First-principles data

GGA-PBEsol predicts that MgZnSi2O6 (#146) (uniaxial strain ε = -1.2% along [11-20]) has a conduction-band effective mass of 0.39 mₑ.
GGA-PBE predicts that Ti2NBr (#187) ((0001) in-plane biaxial strain of -2%) has a volume of 13.3 Å³ per atom.
GGA-PBE gives Mg3FeAl9As5 (P-62m) a lattice constant a of 6.768 Å and a c-axis length of 8.147 Å.
LDA predicts that Ga2Sn (#194) (remark: doubtful: it includes the strain energy of another functional's geometry) has an E_f of 0.05 eV atom⁻¹.
GGA-PBEsol gives Mo3P (#121) (uniaxial strain ε = -0.75% along [001]) a lattice constant a of 9.760 Å, a c-axis length of 4.764 Å, a density ρ of 9.332 g cm⁻³, an average distance from each atom to its closest neighbor of 2.451 Å, a d_min(P–first shell) of 2.425 Å and a largest P–ligand distance in the first coordination shell of 2.492 Å. In the lab, unstrained Mo3P (I-42m) shows a = 9.793, c = 4.825 Å (173 K, diffraction). In the lab, unstrained Mo3P (α-V3S type, I-42m) shows a density of 9.07 g/cm³ (298 K).
HSE06@PBE predicts that a sheet of Ga4TeSe2S (remark: doubtful) has an electron affinity of 3.49 eV.
GGA-PBEsol predicts that TaHf7Si8 (#47) has a volume of 16.8 Å³ per atom.
rVV10 gives ordered Ga1.5Al0.5O3 (#8) (at a pressure of 3 GPa) a calculated band gap of 2.79 eV. In experiments on Ga1.5Al0.5O3 (alloy, monoclinic beta, C2/m), the band gap is 5.15 eV (film, XPS energy loss onset).
GGA-PBEsol gives ordered Sn0.5Si0.5C (#160) a calculated band gap of 0.90 eV.
PET-MAD-S 1.6 (machine-learned potential) predicts that Be3La2Sb4 (#187) (remark: without LO-TO splitting) has an ω_max(Γ) of 557 cm⁻¹.
GGA-PBE gives ordered Ta0.25Nb0.75O2 (#12) an electronic DOS in a window of about ±0.4 eV centered on the Fermi energy of 0.454 states/eV per atom.
GGA-PBEsol gives Ta3Si5 (#47) an electronic DOS in a window of about ±0.2 eV centered on the Fermi energy of 0.357 states/eV per atom.
PET-OMat-S (machine-learned potential) predicts that B2 RuSi has a polycrystalline longitudinal elastic wave velocity vl of 6.923 km/s, a polycrystalline shear wave velocity of 3.733 km/s and a Debye temperature from elastic constants of 532.4 K.
GGA-PBEsol predicts that hcp Cu (P63/mmc) (+1.6% biaxial strain in the (0001) plane, other dimensions held) has an electronic DOS in a window of about ±0.2 eV centered on the Fermi energy of 0.324 states/eV per atom, a mean Fermi velocity ⟨vF⟩ of 9.948 10⁵ m/s, an E_strain of 6.046 meV per atom and an average in-plane stress (tensile positive) of 5.649 GPa.
GGA-PBE gives Zr2GeSiO8 (#35) an E_f of -2.57 eV atom⁻¹.
GGA-PBE gives MgGeN2 (#166) a lowest zone-center optical phonon frequency (negative if imaginary) of 215.4 cm⁻¹.